Computed values

GLLB-SC predicts that Cs2LiBiBr6 (Fm-3m) (+0.5% uniaxial strain along [111]) has a calculated band gap of 4.83 eV.
When unstrained YNbO4 (monoclinic fergusonite, C2/c) is measured, the band gap is 4.56 eV (powder, 300 K, diffuse reflectance). HSE06@PBE gives YNbO₄ (yttrium niobium oxide) (P2/c, no. 13) (-2% biaxial strain in the (010) plane) a calculated band gap of 5.37 eV.
PBE+D3(BJ) predicts that Sr₂InSbO₆ (P4/mmm, no. 123) has a lowest optical phonon at the zone centre (negative if imaginary) of -28.14 cm⁻¹.
PBE predicts that Fe₅Co₄Pt₂Ni₃ intermetallic (P4mm, no. 99) (-1.5% uniaxial strain along [001]) has a lattice constant a of 2.903 Å, a lattice constant c of 19.98 Å, a density of 10.66 g/cm³, a mean distance to the nearest neighbour of 2.461 Å, a shortest distance from Pt to its first shell of neighbours of 2.626 Å and a longest distance from Pt to its first shell of neighbours of 2.968 Å.
PET-OMat-S (machine-learned potential) gives Co₁₂ZnAl₃ intermetallic (P4/mmm, no. 123) a shear modulus (Hill average) of 47.67 GPa, a Young's modulus (Hill average) of 131.0 GPa, an elastic constant C11 of 195.2 GPa, an elastic constant C12 of 162.9 GPa, an elastic constant C13 of 160.0 GPa and an elastic constant C33 of 198.6 GPa.
LDA gives Co₄InTl intermetallic (P-6m2, no. 187) (at 4 GPa) a volume of 13.0 Å³/atom.
HSE06@PBE predicts that Sn₃SiO₈ (C2/m, no. 12) has a calculated band gap of 3.21 eV.
PW91 predicts that Na₄BaS₂Cl₂ (P4/mmm, no. 123) has a hole mass (harmonic mean over directions) of 1.374 m_e.
HSE06 gives B6N5As (Cm) a calculated band gap of 1.41 eV.
PBE+D3(BJ) predicts that MnBi₂Se₂Te₂ (R3m, no. 160) (+2% biaxial strain in the (0001) plane) has a volume of 28.3 Å³/atom.
PET-OMAD-S (machine-learned potential) gives Zn₃Ag₃AsP₂ (P-6, no. 174) (remark: without LO-TO splitting) a top optical phonon of 282 cm-1.
PBE+U gives FeNi₆O₈ (iron nickel oxide) (R-3m, no. 166) a net moment of 0.27 μB/atom.
PBEsol predicts that TaNbN₂ (tantalum niobium nitride) (P-6m2, no. 187) (remark: without LO-TO splitting) has a top optical phonon of 617 cm-1.
PBE predicts that orthorhombic NiGe has a longest distance from Ge to its first shell of neighbours of 2.522 Å.
HSE06@PBE predicts that In₂AlGaN₄ (indium aluminum gallium nitride) (Cm, no. 8) (+1% biaxial strain in the (100) plane, other dimensions held) has a calculated smallest direct gap of 1.768 eV.
HSE06 gives CsRbPb₂I₆ (cesium rubidium lead iodide) (P4/mmm, no. 123) (at 4.5 GPa) a calculated smallest direct gap of 1.180 eV.
In experiments on unstrained TlGaSe2 (C2/c), the band gap is 1.93 eV (indirect). HSE06@PBE gives TlGaSe2 (I222) (+3% uniaxial strain along [010]) a calculated band gap of 0.99 eV.
When NbC (Fm-3m) is measured, the density is 7.78 g/cm³ (B1 (rock salt)) and a = 4.469 Å (face-centred cubic). PBEsol gives rock salt NbC a density of 7.918 g/cm³, a mean distance to the nearest neighbour of 2.224 Å, a lattice constant a of 4.448 Å and a mean distance from the Nb site to its 6 nearest neighbours of 2.224 Å.
AM05 gives MgCdSSe (P3m1) (-1.6% biaxial strain in the (10-10) plane) an energy relative to the unstrained cell of 2.953 meV/atom and a mean in-plane stress, positive in tension of -1.100 GPa.
PBEsol predicts that La₂ScAlO₆ (lanthanum scandium aluminum oxide) (I4/m, no. 87) (+3% biaxial strain in the (001) plane, other dimensions held) has a calculated band gap of 3.63 eV.
r²SCAN predicts that Ni2PdSn (Fm-3m) has a density of states at the Fermi level of 0.555 states/eV per atom and a mean Fermi velocity of 6.176 10⁵ m/s.
PET-OMAD-S (machine-learned potential) gives Mg₂GaVP₄ (magnesium gallium vanadium phosphide) (I-4, no. 82) (+2% biaxial strain in the (100) plane, other dimensions held) a lowest optical phonon at the zone centre (negative if imaginary) of 96.03 cm⁻¹.
HSE06 predicts that an isolated sheet of W₂S₃Te has a calculated band gap of 2.05 eV.
PBEsol gives a sheet of WMoS2Te2 (+2% biaxial strain in its plane) (remark: doubtful) an electron affinity of 4.99 eV.